Simulation summary

Crystal & Space group & Case & Functional & Cell volume per atom [A^3/atom] & experiment \\
\hline
Cs$_{2}$FeCdC$_{6}$N$_{6}$ & Fm$\bar{3}$m, cubic & - & PET-MAD-S 1.6 (machine-learned potential) & 19 & - \\
SrLaNi2Sb2 & P-3m1 & - & SevenNet-l3i5 (machine-learned potential) & 24 & - \\
silver zinc indium oxide (AgZn$_{2}$InO$_{4}$) & I$\bar{4}$2m, tetragonal & -3% [110] uniaxial strain & BEEF-vdW & 15 & - \\
hafnium titanium nitride (HfTiN) & Cmmm, orthorhombic & - & MS0 & 14 & - \\
YAgOSe & P4/nmm, tetragonal & - & r²SCAN & 18 & - \\
barium rhodium phosphide (BaRh$_{2}$P$_{2}$) & I4/mmm, tetragonal & - & TM & 19 & - \\
indium tantalum oxide (InTaO$_{4}$) & C2/m, monoclinic & - & GGA-PBEsol & 14 & InTaO4 (P2/c): volume = 11.98 Å³/atom (diffraction) \\
PbSnSSe & R3m & - & vdW-DF2 & 31 & - \\
CaAl2C2 & P-3m1 & - & LDA & 12 & - \\
titanium molybdenum silicide (Ti$_{2}$MoSi$_{6}$) & C222, orthorhombic & - & LDA & 13 & - \\
HfTiAg intermetallic & P4/nmm, tetragonal & - & MS-PBEl & 19 & - \\
Pd3Al & I4/mcm & - & HSEsol+SOC & 14 & - \\
LiRh$_{2}$Ga intermetallic & Fm$\bar{3}$m, cubic & - & r²SCAN & 13 & - \\
NaLiRaSnSe$_{4}$ & I$\bar{4}$, tetragonal & - & GGA-PBEsol & 28 & - \\
MgTiIrGa intermetallic & F$\bar{4}$3m, cubic & - & GGA-PBEsol & 15 & - \\
yttrium niobium oxide (YNbO$_{4}$) & C2/m, monoclinic & - & PET-OMat-S+D3(BJ) (machine-learned potential) & 16 & YNbO4 (C2/c): volume = 12.36 Å³/atom (diffraction) \\
P$_{2}$S & P2$_{1}$/m, monoclinic & - & PET-OMat-S+D3(BJ) (machine-learned potential) & 19 & - \\
GaAl3PAs3 & Amm2 & -3% biaxial strain in the (001) plane & GGA-PBEsol & 22 & - \\
MgBeSn2P2As2 & P1 & +2% biaxial strain in the (001) plane & PET-OMat-S (machine-learned potential) & 25 & - \\
HgCd$_{3}$SeTe$_{3}$ & R3m, rhombohedral & - & N12 & 33 & - \\
scandium gallium aluminum nitride (Sc$_{3}$GaAlN$_{5}$) & I4mm, tetragonal & - & HSE & 10 & - \\
CaZn2P2 & P-3m1 & - & GGA-PBEsol & 19 & volume = 19.31 Å³/atom (diffraction) \\
AlVO4 & F-43m & - & r2SCANh & 21 & - \\
Al$_{2}$GaPO$_{7}$ & Cm, monoclinic & - & SevenNet-0 (machine-learned potential) & 11 & - \\
Ru$_{3}$Ir intermetallic & Pmm2, orthorhombic & - & GGA-PBEsol & 13 & - \\
MgHgO2 & R-3m & - & MS0 & 13 & - \\
cadmium aluminum boride (Cd$_{3}$AlB$_{8}$) & P6/mmm, hexagonal & - & GGA-PBEsol & 10 & - \\
Be$_{5}$Sc intermetallic & P6/mmm, hexagonal & - & MS2 & 10 & - \\
Sc$_{2}$IrCu intermetallic & Fm$\bar{3}$m, cubic & (110) biaxial strain, ε = +0.8% & HSE & 17 & - \\
scandium vanadium carbide (Sc$_{2}$VC$_{2}$) & C2/c, monoclinic & - & N12 & 13 & - \\
CaZrBi$_{2}$ intermetallic & R$\bar{3}$m, rhombohedral & -1.2% [1$\bar{1}$00] uniaxial strain & HSE & 30 & - \\
aluminum antimonide (AlSb) & P4$_{2}$/mnm, tetragonal & - & LDA & 30 & AlSb (F-43m): volume = 28.86 Å³/atom (diffraction) \\